Simulation summary

We ran mTASK on Fr$_2$In$_2$I$_3$Br in Pm, no. 6 and found that its mean electron effective mass is 0.58 electron masses. When Sc$_2$WB$_6$ in P6/mmm, no. 191 is calculated with PBEsol, the density of states within about 0.2 eV of the Fermi level is 0.113 states/eV per atom, the shear modulus (Hill average) is 242.2 GPa, the Young's modulus (Hill average) is 550.1 GPa, the elastic constant C11 is 612.7 GPa, the elastic constant C12 is 55.53 GPa and the elastic constant C13 is 129.6 GPa. We ran HSE06 on LiAgO$_2$ in C2/c, no. 15 and found that its calculated smallest direct gap is 2.946 eV. When ScAlN$_2$ in R3m, no. 160 (+3% uniaxial strain along [0001]) is calculated with PET-MAD-S 1.6 (machine-learned potential), the energy relative to the unstrained cell is 10.30 meV/atom and the uniaxial stress, positive in tension is 9.034 GPa. We ran r²SCAN on InGaN$_2$ in R$\bar{3}$m, no. 166 (at 3 GPa) and found that its volume is 10.9 Å³ per atom. When WMoN$_2$ in P3m1, no. 156 is calculated with PBEsol, the formation energy is -0.25 eV per atom. We ran r²SCAN on MgBiO$_3$ in R$\bar{3}$, no. 148 (+2% biaxial strain in the (10-10) plane) and found that its calculated smallest direct gap is 1.241 eV. When Na2BaO2 in P-3m1 is calculated with BEEF-vdW, the formation energy is -1.85 eV per atom. When MnZn3Se4 in P-43m is calculated with PBEsol+DMFT, the largest lasting moment of a d shell in the paramagnet is 4.691 μB and the largest instantaneous moment of a d shell is 4.724 μB. When MgCdZn$_5$Se$_7$ in R3m, no. 160 is calculated with LDA, the mean electron effective mass is 0.10 electron masses. When Al2PAs in P3m1 (+1.5% uniaxial strain along [0001]) is calculated with r²SCAN, the volume is 21.9 Å³ per atom. We ran HSE06 on Mg$_4$Se$_3$Te in Cm, no. 8 and found that its calculated smallest direct gap is 2.926 eV. When B$_2$Al$_4$AsSb$_5$ in P3m1, no. 156 (+2.25% shear strain between [0001] and [1-100]) is calculated with r²SCAN, the lowest optical phonon at the zone centre (negative if imaginary) is 35.04 cm⁻¹. When roquesite (copper indium sulfide) (+1.5% biaxial strain in the (001) plane) is calculated with PBEsol (remark: without LO-TO splitting), the highest zone-center phonon frequency is 313 cm⁻¹. In experiments on unstrained CuInS2 (I-42d), the highest zone-centre phonon is 328 cm⁻¹ (infrared spectroscopy). We ran r2SCANh on BaSr$_3$Te$_4$ in Pm$\bar{3}$m, no. 221 and found that its calculated band gap is 2.58 eV. We ran PBEsol on scandium dioxide in Immm, no. 71 and found that its volume is 10.8 Å³ per atom.